Computed values

Q: What does PBEsol give for an atomically thin sheet of Sn2PbBaF8?
A: The ionization energy is 6.0 eV.

Q: What does LDA give for a sheet of Cd2ZnCl6 [C2/m] (1 layer)?
A: The ionization energy is 8.1 eV.

Q: What does PBE+D3(BJ) give for an atomically thin sheet of monoclinic TiHf3Se8 [#12] (1 layer) (remark: doubtful: the cell's symmetry or starting geometry may have kept it from a lower structure)?
A: The ionization energy is 5.3 eV.

As measured, WS2 (R3m) has an ionisation energy of 5.74 eV (film, 1 layer).
Q: What does PBE give for a sheet of 3R-WS2 [R3m] (2 layers) (remark: doubtful)?
A: The ionization energy is 5.2 eV.

Q: What does r²SCAN give for a (111) slab of CdF2 (cadmium(II) fluoride) (about 10 Å thick)?
A: The ionization energy is 8.5 eV.

Q: What does LDA give for rutile hafnium dioxide(001) (8.0 Å film)?
A: The ionization energy is 5.5 eV.

Task: estimate the LDA result for the (110) surface of ZrSiO4 [I41/amd] (9.3 Å film).
Answer: ionization energy 8.1 eV

Task: estimate the PBE result for rhombohedral In5P4As(11-20) [#160] (4.2 Å film).
Answer: ionization energy 5.3 eV

Q: What does HSE06 give for a sheet of Sb2Se2Te [R3m] (1 layer) (remark: doubtful)?
A: The ionization energy is 5.8 eV.

Q: What does PBEsol give for orthorhombic Al3As2Sb(010) [#44] (12.4 Å film)?
A: The ionization energy is 4.9 eV.

Q: What does PBE give for the (100) surface plane of orthorhombic HfZrO4 (hafnium zirconate) [#59] (3.6 Å film)?
A: The ionization energy is 6.2 eV.

Q: What does PBE give for rhombohedral HfBaN2(11-20) [#160] (3.6 Å film)?
A: The ionization energy is 3.1 eV.